Calculated properties

According to PET-OMAD-S (machine-learned potential), half-Heusler MgPtSb has a volume of 20.6 Å³/atom. In experiments on Ba2N (R-3m), the volume is 35.03 Å³/atom (293 K, diffraction). According to optB88-vdW, Ba2N (space group #166) has a volume of 33.2 Å³/atom. According to PET-OMat-S (machine-learned potential), TaMo5Pt2 (space group #115) has a volume of 16.0 Å³/atom. According to LDA, PbSnS2 (space group #166) has a volume of 24.4 Å³/atom.